Compound & Space group & Case & Theory & Remark & Result & expt. \\
\hline
Zn$_{2}$PBr & - & nanosheet, uniaxial strain of -0.75% parallel to the shortest primitive vector & PBEsol+D3 & - & energy difference ΔE with respect to the unstrained lattice 0.351 meV/atom; in-plane uniaxial stress (+ tensile, − compressive) -0.444 N/m & - \\
Cu$_{3}$LiO$_{8}$ & #38 & - & MACE-MPA-0 (machine-learned potential) & without LO-TO splitting & ω$_{max}$(Γ) 777 cm-1 & - \\
Mo$_{3}$NbSe$_{8}$ & #25 & - & r2SCAN+D3(BJ) & - & a-axis lattice constant 3.345 angstrom; b 12.85 angstrom; c-axis length 5.794 angstrom; ρ 6.749 g cm⁻³; average nearest-neighbor distance 2.537 angstrom & - \\
Zn$_{2}$HgCdS$_{4}$ & #156 & +2.4% biaxial strain parallel to (0001) & SevenNet-0 (machine-learned potential) & - & energy difference ΔE with respect to the unstrained lattice 7.936 meV/atom; direction-averaged in-plane stress σ$_{ip}$ (positive for tension) 2.204 GPa & - \\
Si$_{3}$C$_{5}$ & #215 & - & DFT (r2SCAN) & - & m$_{h}$* (harmonic average over directions) 0.456 m0 & - \\
InGaSb2 & P63mc & at 2 GPa & r2SCAN+rVV10 & - & electronic DOS in a window of about ±0.2 eV centered on the Fermi energy 0.432 states/eV per atom & - \\
titanium & #225 & at 2 gigapascals & MEAM (force field) & - & mean atomic volume 17 Å³/atom & Ti (P63/mmc) at ambient pressure: volume = 17.64 Å³/atom (diffraction) \\
ZrSSe & P3m1 & - & PET-OMAD-S+D3(BJ) (machine-learned potential) & - & E$_{form}$ -1.5 eV atom⁻¹ & - \\
ilmenite-type NaNbO3 & R-3 & +1% uniaxial strain along [11-20] & HSE06@PBE & - & calculated band-gap energy 6.0 eV & unstrained NaNbO3 (Pbcm): band gap = 3.4 eV (approximate typical value) \\
Hg-1223 (Cu$_{3}$Ca$_{2}$Ba$_{2}$HgO$_{8}$) & - & uniaxial [100] strain of +2.4% & MACE-MPA-0 (machine-learned potential) & - & mean atomic volume 16 Å³/atom & - \\
TiVO4 & Cmmm & -1.2% biaxial strain in the (100) plane & PET-OMat-S (machine-learned potential) & - & energy difference ΔE with respect to the unstrained lattice 5.261 meV/atom; direction-averaged in-plane stress σ$_{ip}$ (positive for tension) -6.886 GPa & - \\
FeS & - & sheet, +1.5% uniaxial strain in its plane, at right angles to a shortest lattice vector, other dimensions held & DFT (PBEsol) & - & electronic DOS in a window of about ±0.2 eV centered on the Fermi energy 0.494 states/eV per atom; energy difference ΔE with respect to the unstrained lattice 1.168 meV/atom; in-plane uniaxial stress (+ tensile, − compressive) 1.129 N/m & - \\
wurtzite indium(III) nitride & #186 & - & DFT (PBEsol) & - & E$_{form}$ 0.0 eV atom⁻¹ & formation enthalpy = -0.0911 eV/atom (298 K) \\
NiSi$_2$Tb$_3$ & Pnma, orthorhombic & - & DFT (PBE) & - & a-axis lattice constant 11.33 angstrom; b 4.129 angstrom; c-axis length 11.31 angstrom & a = 11.308, b = 4.131, c = 11.225 Å (polycrystal, 298 K, powder X-ray diffraction, on the paper's own axes) \\
Zn2GeGa5 & P3m1 & - & PET-MAD-S 1.6 (machine-learned potential) & - & E$_{form}$ 0.1 eV atom⁻¹ & - \\
YInGaN3 & C2/m & - & DFT (PBE) & - & calculated band-gap energy 0.7 eV & - \\